{"compound": "HfZrTi2O8", "space_group": "P-4m2, tetragonal", "method": "GGA-PBEsol", "E_form [eV atom⁻¹]": -3.27}
{"compound": "rock-salt CdTe", "space_group": "Fm-3m", "observed": "CdTe (F-43m): shear modulus 14.2 GPa, Young's modulus 36.5 GPa (polycrystal, 298 K, hot-pressed Irtran), Poisson's ratio 0.4; CdTe (zincblende, F-43m): longitudinal speed of sound 3.35 km/s", "method": "LDA", "density of states within about 0.2 eV of the Fermi energy [states/eV per atom]": 0.442, "mean Fermi speed [10⁵ m/s]": 6.130, "modulus of rigidity (Hill average) [GPa]": 24.52, "aggregate Young's modulus Y (VRH) [GPa]": 65.07, "VRH Poisson's ratio": 0.327, "longitudinal sound speed in the polycrystalline material [km/s]": 3.532}
{"compound": "Sr2HfTiO6", "space_group": "Amm2", "system": "+3% biaxial strain in the (001) plane, other dimensions held", "method": "GLLB-SC", "remark": "doubtful", "directionally averaged hole effective mass (harmonic mean) [m₀]": 1.731}
{"compound": "hexagonal close-packed Zr", "system": "+1.12% shear strain between [0001] and [1-100]", "method": "r²SCAN", "density of states within about 0.2 eV of the Fermi energy [states/eV per atom]": 0.840, "mean Fermi speed [10⁵ m/s]": 3.747}
{"compound": "Au2CuSn", "space_group": "C2/m, monoclinic", "system": "at 0.5 GPa", "method": "PW91", "density of states within about 0.2 eV of the Fermi energy [states/eV per atom]": 0.261, "mean Fermi speed [10⁵ m/s]": 9.332}
{"compound": "Lu2ScAlO6", "space_group": "P-6m2", "method": "GGA-PBE", "calculated lowest direct band-gap energy E_dir [eV]": 2.834}
{"compound": "PdCuIn", "space_group": "P3m1, trigonal", "system": "on the lattice of NiCuIn", "method": "GGA-PBE", "density of states within about 0.2 eV of the Fermi energy [states/eV per atom]": 0.340}
{"compound": "MnVO3", "space_group": "R-3, rhombohedral", "system": "at 6 GPa", "method": "GGA-PBE", "calculated bandgap [eV]": 0.00}
{"compound": "GeSi3", "space_group": "P-6m2, hexagonal", "system": "+1.5% biaxial strain in the (11-20) plane, other dimensions held", "method": "GFN1-xTB (tight binding)", "lowest zone-center optical phonon frequency (negative if imaginary) [1/cm]": 62.57}
{"compound": "cubic GeSe", "observed": "GeSe (Pnma): volume 22.57 Å³/atom (diffraction)", "method": "GGA-PBE", "cell volume per atom [Å³/atom]": 22.6}
{"compound": "hexagonal WSi2", "space_group": "P6222", "observed": "WSi2 (hexagonal, P6222): band gap 0.4 eV (film, thermal gap from intrinsic region above 800 K, metastable phase, sheet resistivity vs temperature)", "method": "B3LYP", "calculated bandgap [eV]": 0.89}
{"compound": "WMoSe3S", "system": "freestanding sheet", "method": "GGA-PBEsol", "remark": "doubtful", "conduction band minimum below the vacuum level [eV]": 3.97}
{"compound": "W3MoS8", "system": "freestanding sheet, -1% uniaxial strain in its plane, at right angles to a shortest lattice vector", "method": "GGA-PBEsol", "conduction band minimum below the vacuum level [eV]": 3.92}
{"compound": "NaNdZr2O6", "space_group": "Fm-3m, cubic", "system": "at 20 GPa", "method": "LAK", "cell volume per atom [Å³/atom]": 12.9}
{"compound": "YNi4B", "space_group": "P6/mmm, hexagonal", "system": "+3.6% biaxial strain in the (10-10) plane, other dimensions held", "method": "LDA", "density of states within about 0.4 eV of the Fermi energy [states/eV per atom]": 0.604, "strain energy per atom [meV per atom]": 40.52, "average in-plane normal stress (+ tensile, − compressive) [GPa]": 14.18}
{"compound": "CaTi2O4", "space_group": "Cmcm", "system": "+1.6% uniaxial strain along [010]", "method": "GGA-PBE", "density of states within about 0.4 eV of the Fermi energy [states/eV per atom]": 0.420, "strain energy per atom [meV per atom]": 1.802, "σ (uniaxial, tension positive) [GPa]": 3.452}
{"compound": "CoPtPd", "space_group": "P3m1, trigonal", "method": "PW91", "density of states within about 0.2 eV of the Fermi energy [states/eV per atom]": 1.038, "mean Fermi speed [10⁵ m/s]": 3.838, "spin polarisation in the vicinity of the Fermi level [%]": -66.55, "largest atomic spin magnetic moment [Bohr magnetons]": 1.987}
{"compound": "Al4P3As", "space_group": "Pmm2", "method": "LDA", "lowest zone-center optical phonon frequency (negative if imaginary) [1/cm]": 96.93, "average high-frequency dielectric constant": 8.605, "isotropically averaged refractive index n(λ → ∞)": 2.933}
{"compound": "Cu6Al5", "space_group": "C2/c, monoclinic", "system": "+2% biaxial strain in the (001) plane", "method": "PET-OMAD-S (machine-learned potential)", "strain energy per atom [meV per atom]": 3.927, "average in-plane normal stress (+ tensile, − compressive) [GPa]": 2.067}
{"compound": "thenardite (Na2SO4)", "space_group": "Fddd, orthorhombic", "system": "+4.5% biaxial strain in the (001) plane, other dimensions held", "method": "r²SCAN", "electron effective mass m* [m₀]": 0.53}
{"compound": "Ge5SiN8", "space_group": "F-43m", "system": "-1% biaxial strain in the (001) plane", "method": "GGA-PBEsol", "directionally averaged hole effective mass (harmonic mean) [m₀]": 0.697}
{"compound": "Ce2TiO6", "space_group": "P-3m1, trigonal", "method": "BLYP+U", "remark": "doubtful", "electron effective mass m* [m₀]": 4.41}
{"compound": "BaCl2", "space_group": "Pnma, orthorhombic", "system": "-3.6% biaxial strain in the (001) plane, other dimensions held", "method": "PET-OMAD-S+D3(BJ) (machine-learned potential)", "strain energy per atom [meV per atom]": 19.76, "average in-plane normal stress (+ tensile, − compressive) [GPa]": -3.561}
{"compound": "Sn2PbSi", "space_group": "P3m1, trigonal", "method": "PW91+SOC", "density of states within about 0.2 eV of the Fermi energy [states/eV per atom]": 0.243, "mean Fermi speed [10⁵ m/s]": 4.274}